Q: What does PET-OMat-S (machine-learned potential) give for Zr4Ge3Sn [P3m1]?
A: The volume per atom is 22.3 Å3/atom.

Task: estimate the PBE result for WTiO4 [I-4m2] (ε_biax = +3% in the (001) plane).
Answer: volume per atom 11.7 Å3/atom

Task: estimate the bond-order (force field) result for ZnTe [F-43m].
Answer: volume per atom 27.4 Å3/atom
Experimentally, it has a volume of 28.08 Å³/atom (diffraction).

Task: estimate the PBEsol result for AgCrS2 [R3m].
Answer: volume per atom 17.4 Å3/atom
In experiments on AgCrS2 (R3m), the volume is 18.11 Å³/atom (diffraction).

Task: estimate the PBEsol result for zinc-blende GaBi [F-43m] (+0.8% uniaxial strain along [001]).
Answer: volume per atom 31.8 Å3/atom

Task: estimate the PBEsol result for GaAl6PAs6 [Cm].
Answer: volume per atom 22.5 Å3/atom

Q: What does PBEsol give for LaBiO3 [R3c] (+2% axial strain in the [0001] direction)?
A: The volume per atom is 16.8 Å3/atom.

Task: estimate the PBEsol result for Sr2GaTaO6 [Fm-3m].
Answer: volume per atom 12.2 Å3/atom
In the lab, Sr2GaTaO6 (I4/m) shows a volume of 12.27 Å³/atom (298 K, diffraction).

Task: estimate the GFN1-xTB (tight binding) result for B2NP [P3m1] (+2% axial strain in the [0001] direction).
Answer: volume per atom 9.1 Å3/atom

Task: estimate the PET-MAD-S 1.6 (machine-learned potential) result for NaPb [P4/mmm].
Answer: volume per atom 27.7 Å3/atom
As measured, NaPb (I41/acd) has a volume of 31.04 Å³/atom (diffraction).

Q: What does SevenNet-0 (machine-learned potential) give for RuTaO4 [Cmmm] (at a pressure of 15 GPa)?
A: The volume per atom is 10.8 Å3/atom.

Task: estimate the rVV10 result for ZrPdS4 [P2/m].
Answer: volume per atom 20.9 Å3/atom